First-principles data

With DFT-PBE, we obtain for body-centered cubic Mo (at 2 GPa) a computed band gap of 0.00 eV. Measurements on Mo (Im-3m) at ambient pressure find a band gap of 0 eV (a metal, no gap).
Calculations on Mg5ZnS6 (magnesium zinc sulfide) (Cmmm) with DFT (r2SCAN) yield a computed band gap of 1.86 eV.
Calculations on Cs2Se3 (cesium selenide) (Cmc2_1) with DFT-PBE yield a computed band gap of 0.74 eV.
With LAK, we obtain for Sn3Se2Te (Immm) (on the lattice of Pb3Se2Te) a computed band gap of 0.00 eV.
With hybrid DFT (HSE06), we obtain for SnHfO3 (tin hafnium oxide) (R-3) (biaxial ε∥ = +3%, (0001) plane) a computed band gap of 3.27 eV.
With AM05, we obtain for CaCu5-type SrCu5 ((0001) biaxial strain, ε∥ = +4.5%, ε⊥ = 0) a computed band gap of 0.00 eV.
Calculations on a sheet of SnTe with HSE06@PBE yield a computed band gap of 1.01 eV.
With MS2, we obtain for Rb2SiF6 (Fm-3m) (constrained to the K2SiF6 lattice) a computed band gap of 8.56 eV.
With DFT-PBEsol, we obtain for K2SeBr6 (Fm-3m) a computed band gap of 1.54 eV.
Calculations on dolomite-type BaB2TiO6 (uniaxial strain ∥ [0001]: +1%) with r2SCAN0 yield a computed band gap of 5.41 eV.
Calculations on a sheet of BiInSe3 with hybrid DFT (HSE06) yield a computed band gap of 1.87 eV.
With HSE06@PBE, we obtain for K2NbBiO6 (potassium niobium bismuth oxide) (R3) a computed band gap of 2.60 eV.
Calculations on GeSb2SeTe3 (Imm2) with r2SCAN+SOC yield a computed band gap of 0.00 eV.
Calculations on Ge3Sb2S3Te3 (Cm) ((100) biaxial strain, ε∥ = +1.5%, ε⊥ = 0) with DFT (r2SCAN) yield a computed band gap of 0.46 eV.
Calculations on Sb3O7F (Cmmm) with DFT (LDA) yield a computed band gap of 0.00 eV.
With PBE0@PBE, we obtain for rhombohedral double perovskite Ba2BiTaO6 ((10-10) biaxial strain, ε∥ = +3%, ε⊥ = 0) a computed band gap of 4.40 eV. In the lab, Ba2BiTaO6 (R-3) shows a band gap of 3.2 eV (film, 40 nm, optical absorption).
Calculations on PbGe5 (lead germanide) (C2/m) (uniaxial strain ∥ [100]: +3%) with DFT-PBE yield a computed band gap of 0.00 eV.
Calculations on willemite-II Si3N4 (I-43d) (+1.2% uniaxial strain along [111]) with HSE06@PBE yield a computed band gap of 5.46 eV. As measured, unstrained Si3N4 (amorphous) has a band gap of 5.0 eV (approximate value).
With PBE0@PBE, we obtain for PbI2 (lead iodide) (Cmce) a computed band gap of 3.59 eV. As measured, PbI2 (hexagonal, P-3m1) has a band gap of 2.32 eV (298 K).
With LDA (VWN), we obtain for BN (P6_3/mmc) a computed band gap of 3.46 eV. As measured, it has a band gap of 6.4 eV (hexagonal, approximate).
Calculations on rock-salt PbTe (Fm-3m) with PBE0 yield a computed band gap of 1.70 eV. As measured, it has a band gap of 0.29 eV (bulk).
With B3LYP, we obtain for ScBi2GaO6 (scandium bismuth gallium oxide) (R3) (uniaxial strain ∥ [0001]: -1.5%) a computed band gap of 4.63 eV.
Calculations on Hg2Mn3O8 (C2/m) with PBE0 yield a computed band gap of 3.40 eV.
Calculations on ZnGaAlO4 (zinc gallium aluminum oxide) (Imma) (biaxial ε∥ = +3%, (100) plane) with PBE0@PBE yield a computed band gap of 5.27 eV.
Calculations on cristobalite-type BPO4 (I-4) (-0.5% uniaxial strain along [110]) with DFT-PBE yield a computed band gap of 7.27 eV.
Calculations on Ga2AlAs2Sb (Cm) (uniaxial strain ∥ [001]: -2.25%) with GW (G₀W₀@PBE) yield a computed band gap of 1.14 eV.
Calculations on TaWMo2N2 (tantalum tungsten molybdenum nitride) (P2_1/m) with rev-vdW-DF2 yield a computed band gap of 0.00 eV.
Calculations on B2 MgRh with DFT (r2SCAN) yield a computed band gap of 0.00 eV.
Calculations on CaCl2-type CaBr2 (Pnnm) (-0.5% uniaxial strain along [010]) with HSE06@PBE yield a computed band gap of 5.98 eV.
With GW (G₀W₀@PBE), we obtain for ordered In0.5Ga0.5N (P3m1) a computed band gap of 0.60 eV. Measurements on In0.5Ga0.5N (alloy, wurtzite, P63mc) find a band gap of 1.75 eV (film, 295 K, optical absorption).
With hybrid DFT (HSE06), we obtain for In2AlAsSb2 (P3m1) (biaxial ε∥ = +2%, (0001) plane) (remark: doubtful: the gap is so narrow that the bands may be crossed or inverted) a computed band gap of 0.14 eV.
With HSE06@PBE, we obtain for β-SnSe a computed band gap of 0.55 eV. As measured, SnSe (Pnma) has a band gap of 0.88 eV (polycrystal, 95% dense, UV-Vis-NIR reflectance).